Simulation summary

When a 2D sheet of tetragonal O2PbSn in P4/nmm (1L nanosheet) is calculated with PBE+D3(BJ), the cleavage energy E_cl is 0.46 J/m².
When MgSn2Zn3S3Se3 in P31m is calculated with PET-OMat-S (machine-learned potential), the average volume per atom is 26.2 A^3/atom.
Experimentally, bulk O3Y2 (bixbyite, Ia-3) has a band gap of 5.5 eV. When the (11-20) surface plane of A-type O3Y2 (5.5 Å thin film) is calculated with HSE06@PBE, the calculated minimum direct band gap is 3.744 eV.
Experimentally, GaSe (phase not stated) has a formation enthalpy of -35 kcal/mol (298 K, combustion calorimetry). When beta-GaSe in P63/mmc is calculated with PBE+D3 (remark: doubtful: it includes the strain energy of another functional's geometry), the ΔH_f is -0.60 eV atom⁻¹.